How well do first-principles methods describe ScN (Fm-3m)?

### Formation energy
| source | value | notes |
|---|---|---|
| PBEsol | -2.108 eV/atom | calculated |
| LDA | -2.325 eV/atom | calculated |
| experiment | -284.5 kJ/mol, or -1.474 eV/atom | formation enthalpy, single crystal, 298 K |

### Volume
| source | value | notes |
|---|---|---|
| PBEsol | 11.13 Å³/atom | calculated |
| LDA | 10.85 Å³/atom | calculated |
| PET-OMat-S (machine-learned potential) | 11.53 Å³/atom | calculated |
| PBE | 11.5 Å³/atom | calculated |
| r2SCAN | 11.45 Å³/atom | calculated |
| experiment | 11.39 Å³/atom | diffraction |
| experiment | 11.46 Å³/atom | diffraction |
| experiment | 10.94 Å³/atom | diffraction |

### Debye temperature
| source | value | notes |
|---|---|---|
| PBE | 877.4 K | calculated |
| LDA | 925.9 K | calculated |
| r2SCAN | 915.3 K | calculated |
| experiment | 721 K | - |

### Density
| source | value | notes |
|---|---|---|
| LDA | 4.488 g/cm³ | calculated |
| experiment | 4.21 g/cm³ | B1 |
| experiment | 4.2 g/cm³ | - |
| experiment | 4.34 g/cm³ | NaCl type, 298 K |

### Lattice constant a
| source | value | notes |
|---|---|---|
| LDA | 4.436 Å | calculated |
| experiment | 4.44 Å | diffraction |

### Direct gap
| source | value | notes |
|---|---|---|
| r2SCAN | 1.30 eV | calculated |
| rSCAN | 1.18 eV | calculated |
| experiment | 2.1 eV | smallest direct gap, rock-salt |

### Band gap
| source | value | notes |
|---|---|---|
| WC | 0.00 eV | calculated |
| rSCAN | 0.22 eV | calculated |
| LDA | 0.00 eV | calculated |
| r2SCAN | 0.33 eV | calculated |
| experiment | 0.9 eV | - |
| experiment | 1.2 eV | rock salt, ARPES |

### Bulk modulus
| source | value | notes |
|---|---|---|
| r2SCAN | 214.5 GPa | calculated |
| PBE | 199.3 GPa | calculated |
| LDA | 228.9 GPa | calculated |
| experiment | 221 GPa | powder, synchrotron XRD in a diamond anvil cell to 53.9 GPa |